At the r²SCAN level, a (10-11)-oriented surface of AgAl [#166] (10.2 Å thick film) shows a workfunction of 4.00 eV.

At the PBE level, a (101)-oriented surface of CaFe2P2 [#139] (3.6 Å thick film) (remark: doubtful) shows a workfunction of 4.61 eV.

At the PBEsol level, a (11-20)-oriented surface of TaNbN2 [#187] (5.9 Å thick film) shows a workfunction of 3.98 eV.

According to PBEsol, a (110)-oriented surface of MoNiSi [#216] (5.9 Å thick film) has a workfunction of 4.81 eV.

According to PBEsol, a (10-10)-oriented surface of anti-NiAs-type niobium nitride (10.2 Å thick film) has a workfunction of 3.76 eV. As measured, NbN (phase not stated) has a work function of 3.92 eV.

At the BLYP level, a (11-20)-oriented surface of TiS (titanium monosulfide) [#187] (8.2 Å thick film) shows a workfunction of 3.50 eV.

At the PBEsol level, S substituting for I in a sheet of CdI2 (under +1% of biaxial strain in its plane, 12.5% S) shows a workfunction of 6.24 eV.

According to LDA, a nanosheet of 1T-titanium diselenide [#164] (N = 2 layers) has a workfunction of 5.63 eV.

At the r²SCAN level, the (0001) surface of C40 VSi2 [P6422] (10.6 Å film) (remark: doubtful) shows a workfunction of 4.09 eV. As measured, VSi2 (P6222) has a work function of 3.2 eV (298 K).

According to optB88-vdW, a (010)-oriented surface of D011 nickel trialuminide (11.0 Å thick film) has a workfunction of 3.82 eV.

At the PBE level, the (110) surface of Au [Im-3m] (11.5 Å film) shows a workfunction of 5.08 eV. When Au (fcc, Fm-3m) is measured, the work function is 5.37 eV ((110) face).

According to revPBE, the (010) surface of PtPdSi2 [Pmc21] (12.2 Å film) has a workfunction of 4.49 eV.